We ran PBEsol, quasi-harmonic to first order on Sc₂Hf₅O₁₃ (No. 1) and found that its direction-averaged linear CTE at 300 K from PBEsol is 9.0 ×10⁻⁶ K⁻¹, its DFT-PBEsol average linear TEC in the range 300–1000 K is 10.3 ×10⁻⁶ K⁻¹ and its GGA-PBEsol mean Grüneisen coefficient at 300 K is 1.94.
When SiB2O5 (I-4) is calculated with PBE, the density is 1.06 g/cm3, the energy relative to competing phases is 23 meV/atom and the E_coh is 6.59 eV atom⁻¹.
We ran r2SCAN on K₂NaAlH₅ (No. 38) and found that its magnetic moment is 0.00 μB per atom.
We ran PBE on Fe3Al2Si4 (Cmcm) and found that its formation energy per atom is -0.43 eV atom⁻¹.
When CoCO3 (R-3c) is measured, the saturation magnetisation is 0.0603 T (in the basal plane, spontaneous weak ferromagnetic moment of canted antiferromagnet, not sublattice saturation). When calcite-type cobaltous carbonate is calculated with r2SCAN+U+rVV10, the largest atom-resolved magnetic moment is 2.64 μB, the saturation magnetization is 0.00 T and the energy advantage of parallel spin alignment over the best alternative arrangement is -7 meV per magnetic atom.
When KCu₃PdO₆ (No. 166) is calculated with r2SCAN, the density is 3.78 g/cm3, the energy relative to competing phases is 16 meV/atom, the E_coh is 3.88 eV atom⁻¹ and the DOS at E_F is 0.21 per eV per atom.
When ZrI3 (P63/mcm) is measured, the volume is 37.78 Å³/atom (diffraction). We ran r2SCAN+rVV10 on zirconium(III) iodide (No. 59) and found that its mean atomic volume is 38.4 Å^3/atom.
We ran r2SCAN+rVV10 on La₂PtI₂ (No. 166) and found that its mean atomic volume is 35.2 Å^3/atom.